ZnGaAlSe4 in I-4 was studied in DFT-PBEsol (remark: without LO-TO splitting), where its top zone-centre optical mode equals 366 cm-1.
Within DFT-PBEsol, HfSiC$_{2}$ in P6$_{3}$mc, no. 186 (remark: without LO-TO splitting) is found to have a top zone-centre optical mode of 839 cm-1.
Within DFT-PBEsol, orthorhombic KNbO$_{3}$ (remark: without LO-TO splitting) is found to have a top zone-centre optical mode of 574 cm-1. In experiments on it, the highest zone-centre phonon is 600 cm⁻¹ (orthorhombic perovskite, ceramic, 300 K, Raman).
CsGeClI2 in Pmmm was studied in PET-OMAD-S (machine-learned potential) (remark: without LO-TO splitting), where its top zone-centre optical mode equals 144 cm-1.
CsCl-type CoSi in Pm-3m was studied in DFT-PBE (remark: without LO-TO splitting), where its top zone-centre optical mode equals 265 cm-1. In the lab, CoSi (B20 cubic, P213) shows a highest zone-centre phonon of 423.4 cm⁻¹ (single crystal, 40 K, inelastic neutron scattering).
Li$_{3}$LaBi$_{2}$ in P-3m1, no. 164 (biaxially strained by -1% in the (0001) plane) was studied in RPBE (remark: without LO-TO splitting), where its top zone-centre optical mode equals 344 cm-1.
Within DFT-PBEsol, YTaS$_{4}$ in P-4m2, no. 115 (remark: without LO-TO splitting) is found to have a top zone-centre optical mode of 363 cm-1.
Within DFT (LDA), Ge$_{2}$SiC in P-6m2, no. 187 (1.5 GPa) (remark: without LO-TO splitting) is found to have a top zone-centre optical mode of 510 cm-1.
Pb$_{2}$SnTiO$_{6}$ in Fm-3m, no. 225 was studied in LDA+U (remark: without LO-TO splitting), where its top zone-centre optical mode equals 824 cm-1.
Within PET-OMat-S (machine-learned potential), ordered Sn$_{0.5}$Ge$_{0.25}$Si$_{0.25}$ in Pmm2, no. 25 (remark: without LO-TO splitting) is found to have a top zone-centre optical mode of 325 cm-1.
Cd6S5Te in P3m1 was studied in SevenNet-l3i5 (machine-learned potential) (remark: without LO-TO splitting), where its top zone-centre optical mode equals 280 cm-1.
Within PET-MAD-S 1.6 (machine-learned potential), ordered ZnSe$_{0.5}$Te$_{0.5}$ in R3m, no. 160 (biaxially strained by -1% in the (0001) plane) (remark: without LO-TO splitting) is found to have a top zone-centre optical mode of 209 cm-1.
L10 NiFe in P4/mmm (+3% biaxial strain in the (100) plane) was studied in BLYP (remark: without LO-TO splitting), where its top zone-centre optical mode equals 239 cm-1.
Within PBE+D3, ZnO (remark: without LO-TO splitting) is found to have a top zone-centre optical mode of 528 cm-1. Experimentally, it has a highest zone-centre phonon of 552 cm⁻¹ (the silent B1 mode, at 10 K, by inelastic neutron scattering, on a single crystal).
Within PW91, YLi$_{3}$ in Fm-3m, no. 225 (remark: without LO-TO splitting) is found to have a top zone-centre optical mode of 313 cm-1.
Within DFT-PBE, HfGeO4 in Pnc2 (remark: without LO-TO splitting) is found to have a top zone-centre optical mode of 753 cm-1.
Zr$_{3}$Si$_{3}$N$_{8}$ in R3, no. 146 was studied in PET-OMAD-S (machine-learned potential) (remark: without LO-TO splitting), where its top zone-centre optical mode equals 877 cm-1.
Within PET-MAD-S 1.6 (machine-learned potential), HfZrTi$_{2}$O$_{8}$ in Cmm2, no. 35 (under uniaxial strain of +1% in the [100] direction, other dimensions fixed) (remark: without LO-TO splitting) is found to have a top zone-centre optical mode of 785 cm-1.
Within MACE-MPA-0 (machine-learned potential), LaScNb$_{2}$O$_{8}$ in I-4, no. 82 (remark: without LO-TO splitting) is found to have a top zone-centre optical mode of 765 cm-1.
Sc$_{3}$InGaN$_{5}$ in R3m, no. 160 was studied in SevenNet-0 (machine-learned potential) (remark: without LO-TO splitting), where its top zone-centre optical mode equals 618 cm-1.
GaSb (+1% strain applied along the [111] axis) was studied in MACE-MPA-0 (machine-learned potential) (remark: without LO-TO splitting), where its top zone-centre optical mode equals 198 cm-1. Experiment gives GaSb (F-43m) a highest zone-centre phonon of 226 cm⁻¹ (by Raman scattering, on a bulk sample).
An ultrathin sheet of HgCl$_{2}$ was studied in PET-OMat-S+D3(BJ) (machine-learned potential) (remark: without LO-TO splitting), where its top zone-centre optical mode equals 214 cm-1.
wurtzite CdO (biaxially strained by +3% in the (11-20) plane, cell otherwise fixed) was studied in DFT-PBE (remark: without LO-TO splitting), where its top zone-centre optical mode equals 398 cm-1. In the lab, unstrained CdO (rocksalt, Fm-3m) shows a highest zone-centre phonon of 262 cm⁻¹ (infrared measurements).
PbMgSeTe in R3m, no. 160 (cell parameters taken from PbCdSeTe) was studied in PET-MAD-S 1.6 (machine-learned potential) (remark: without LO-TO splitting), where its top zone-centre optical mode equals 194 cm-1.